- PtPdCd2 [C2/m]: PBE V/N 17.8 Å^3/atom
- KBa4Sb3O [I4/mcm]: r²SCAN+D3(BJ)-ATM C33 51.84 GPa, C44 20.44 GPa, polycrystalline Poisson's ratio ν (Hill average) 0.230, aggregate compressional wave velocity V_P 3.310 km/s, shear sound speed (polycrystalline) 1.960 km/s, Θ_D (elastic) 195.6 K
- Ti2CoNiGe2 [Pmn21], biaxially strained by +2.4% in the (001) plane: PBE DOS near E_F (about ±0.4 eV) 0.760 states/eV per atom, energy relative to the unstrained structure 11.25 meV atom⁻¹, average in-plane stress (σ_xx + σ_yy)/2 (tensile > 0) 5.176 GPa
- AgGaOS [P3m1]: PBEsol V/N 16.3 Å^3/atom
- Ag3Al [I4/mmm], lattice parameters set to Hg3Al values: revTPSS calculated electronic band gap 0.00 eV
- HfZrTi2O8 [Pm], +2% uniaxial deformation along [001]: PBE calculated electronic band gap 3.42 eV
- In4Te2SeS [P3m1], +1.5% equibiaxial strain in (0001), other strain components zero: PBE+D3(BJ) energy relative to the unstrained structure 2.481 meV atom⁻¹, average in-plane stress (σ_xx + σ_yy)/2 (tensile > 0) 1.074 GPa
- La2WO6 [P212121], -1% uniaxial deformation along [010]: r2SCAN calculated lowest direct band-gap energy E_dir 3.733 eV
- Ta2Mo2Ge3Si5 [Amm2]: SCAN DOS near E_F (about ±0.4 eV) 0.277 states/eV per atom
- SrSi6N8 [Imm2], -3% uniaxial deformation along [001]: r2SCAN calculated electronic band gap 3.86 eV; vs measured: unstrained SrSi6N8 (Imm2): band gap = 3.6 eV (powder, diffuse reflectance edge)
- MgPbS2 [P4/mmm]: r2SCAN (remark: doubtful: the gap is so narrow that the bands may be crossed or inverted) calculated electronic band gap 0.03 eV
- CoAu3AgCd3 [P4mm]: PET-OMat-S (machine-learned potential) formation enthalpy 0.03 eV atom⁻¹